* trigonal SrMgSbH [No. 156]: DFT-PBEsol elastic stiffness constant C13 24.67 GPa, elastic stiffness constant C33 25.83 GPa, elastic stiffness constant C44 30.87 GPa, VRH Poisson's ratio 0.240, polycrystalline longitudinal elastic wave velocity v_l 3.799 km/s, transverse acoustic velocity v_T in polycrystalline form 2.221 km/s
* Tl3IBr2 [Immm]: DFT-PBEsol (remark: without LO-TO splitting) ω_max(Γ) 85 cm-1
* tetragonal GdAgO [No. 129]: DFT-HSE06 theoretical bandgap energy 0.00 eV
* hexagonal β-CuCNS: DFT-HSE06 theoretical direct gap E_g,dir 3.638 eV; vs observed: CuCNS (rhombohedral beta-CuCNS, R3m): smallest direct gap 3.84 eV (film, UV-vis absorption)
* monoclinic Ca2Mg4TeS5 [No. 12]: DSH theoretical bandgap energy 3.05 eV
* trigonal Al2AsSb [No. 156]: DFT-PBEsol formation energy from the elements -0.23 eV/atom
* orthorhombic FePt2 [No. 71]: DFT-r2SCAN unit cell dimension a 2.749 angstrom, unit cell dimension b 3.699 angstrom, lattice constant c 8.546 angstrom, density 17.05 g cm⁻³, average nearest-neighbor distance 2.677 angstrom
* rhombohedral HgSiF6 [No. 148]: DFT-r2SCAN (remark: without LO-TO splitting) ω_max(Γ) 697 cm-1
* rhombohedral KAlSe2 [No. 166]: DFT-r2SCAN (remark: without LO-TO splitting) ω_max(Γ) 360 cm-1
* monoclinic Si2N2O [No. 9]: DFT-PBEsol static dielectric constant ε_0 6.8; vs observed: Si2N2O (Cmc21): static permittivity 6.1 (ceramic, sintered with lithium oxide additive)
* monoclinic K2TlInBr4 [No. 10]: DFT-r2SCAN lowest Γ-point phonon frequency excluding acoustic modes (imaginary reported as negative) 25.53 cm-1, relative permittivity ε_r (electronic contribution, averaged over directions) 3.377, long-wavelength index of refraction (isotropic average) 1.838
* trigonal W4S3Se5 [No. 156], (0001) in-plane biaxial strain of +2.4%: HSE06+D3(BJ) theoretical bandgap energy 0.51 eV
* trigonal SrFe2Sb2 [No. 164]: DFT (LDA) formation energy from the elements -0.13 eV/atom
* trigonal CuIn2SnBi [No. 156]: PET-OMat-S (machine-learned potential) (remark: without LO-TO splitting) ω_max(Γ) 139 cm-1
* Li2Au2SnPbO4 [C2]: DFT-r2SCAN volume 15.9 Å³/atom
* rhombohedral Mg4RhPd2Au [No. 166], -1% strain applied along the [0001] axis: PET-MAD-S 1.6 (machine-learned potential) volume 15.7 Å³/atom
* Cd2ZnSe3 [Cmc21]: GW (G0W0 from r2SCAN) theoretical direct gap E_g,dir 1.762 eV; vs observed: Cd2ZnSe3 (alloy, P63mc): band gap 1.99 eV (295 K, photoluminescence)
* cubic Ni2CoGa [No. 216]: DFT-HSE06 volume 11.7 Å³/atom
* trigonal Fe5In [No. 164]: optB88-vdW volume 13.0 Å³/atom
* Ca2AuGa3 [Cm], -1.6% uniaxial strain along [001]: DFT-r2SCAN unit cell dimension a 10.54 angstrom, unit cell dimension b 4.461 angstrom, lattice constant c 7.145 angstrom, density 6.433 g cm⁻³, average nearest-neighbor distance 2.772 angstrom, shortest Ga–X distance (X in the first shell) 2.612 angstrom
* TiSnPtS6 [P3m1]: DFT (LDA) (remark: doubtful: it includes the strain energy of another functional's geometry) formation energy from the elements -0.81 eV/atom
* Sr3Ca3Co2CuAl3 [Cm]: SevenNet-0 (machine-learned potential) bulk modulus 22 GPa
* rhombohedral Pb3TeSe8 [No. 166]: rVV10 lowest Γ-point phonon frequency excluding acoustic modes (imaginary reported as negative) 27.22 cm-1
* full-Heusler Co2MnGa, +4.5% uniaxial deformation along [111], cell otherwise fixed: MS-PBEl density of states within about 0.2 eV of the Fermi energy 0.664 states/eV per atom, Fermi velocity averaged over the Fermi surface 2.193 10⁵ m/s, spin polarization near the Fermi level 39.25 %, highest spin moment of any atom 2.911 Bohr magnetons, elastic strain energy 24.53 meV atom⁻¹, uniaxial stress (+ tensile, − compressive) 14.63 GPa; vs observed: unstrained Co2MnGa (L21, Fm-3m): ordered moment 3 μB (for Mn)